DFT results

Crystal, Space group, Case, Theory, Remark, Valence band maximum below the vacuum level [eV], experiment
cubic cesium hexafluoroaluminate (110) surface, No. 225, 13.0 Å thin film, DFT-r2SCAN, -, 6.79, -
wurtzite gallium phosphide (112̄0) surface, No. 186, 9.6 Å thin film, HSE06@PBE, -, 5.90, GaP (F-43m): ionisation energy = 6.05 eV
bismuth telluroiodide, No. 186, "2D sheet, 4 layers thick", r²SCAN+D4, doubtful, 4.52, -
indium phosphide (110) surface, -, 8.4 Å thin film, HSE06@PBE, -, 5.63, "ionisation energy = 5.69 eV ((110) face, photoelectric threshold)"
Al₂As₃Ga (010) surface, No. 44, 18.3 Å thin film, HSE06@PBE, -, 5.54, -
massicot (lead(II) oxide), -, "2D sheet, 1 ML", HSE03, -, 5.32, -
CdPbS₂ (101̄0) surface, No. 166, 4.6 Å thin film, PBE+D3(BJ), -, 5.16, -
yttrium cobaltite (112̄0) surface, No. 167, 5.3 Å thin film, DFT-PBEsol, -, 4.93, -